Calculated properties

| compound | symmetry | case | functional | result | measured |
|---|---|---|---|---|---|
| cubic SnS(100) surface | P213 | - | r2SCAN+rVV10 | ionisation energy 4.87 eV | SnS (Pnma): ionisation energy 4.71 eV (single crystal, (100) face, XPS valence band edge and secondary electron cutoff) |
| monoclinic NbMnYCaO6 | Pc | neutral Nb vacancy (V_Nb), niobium chemical potential at its upper limit | r2SCAN | defect formation enthalpy ΔHf 6.04 eV | - |